| Formula | Space group | Case | observed | Method | Remark | Result |
|---|---|---|---|---|---|---|
| Cu2ZnZrSe4 | I-42m | - | - | PET-MAD-S 1.6 (machine-learned potential) | without LO-TO splitting | highest Γ-point phonon frequency 259 cm⁻¹ |
| ordered W0.25Mo0.75S2 | P-6m2 | (0001) plane strained biaxially by -2.4%, remaining dimensions unchanged | - | rVV10 | - | mean nearest-neighbour (NN) spacing 2.419 Å; minimum first-shell distance around S 2.417 Å; longest S bond length in the first coordination shell 2.424 Å |
| indium monoantimonide (InSb) | - | - | density 5780 kg/m³ (zincblende, 298 K), a = 6.479 Å (sphalerite, 298 K) | DFT (PBEsol) | - | density ρ 5.690 g cm⁻³; mean nearest-neighbour (NN) spacing 2.820 Å; lattice constant a 6.512 Å; Sb-site bond length averaged over the 4 nearest neighbours 2.820 Å |
| Pd2TeSeS2 | - | ultrathin sheet, biaxially strained in plane by +1% | - | DFT (PBEsol) | - | calculated energy gap 1.03 eV |
| Bi2Te3 | R-3m | +2.4% biaxial strain in the (0001) plane, other dimensions held | unstrained Bi2Te3 (tetradymite, R-3m): highest zone-centre phonon 134 cm⁻¹ (Raman spectroscopy) | GFN1-xTB (tight binding) | without LO-TO splitting | highest Γ-point phonon frequency 168 cm⁻¹ |
| LiHTaNbO6 | R3 | - | - | DFT (PBE) | doubtful: it includes the strain energy of another functional's geometry | ΔHf -2.27 eV/atom |
| nickel diiodide (NiI2) | - | ultrathin sheet | - | PET-OMat-S (machine-learned potential) | not the ground state | lowest zone-centre optic mode frequency (negative when imaginary) 68.20 cm⁻¹ |
| Zn5CdO6 | Cm | +0.8% (100) biaxial strain | - | AM05 | - | calculated energy gap 0.62 eV |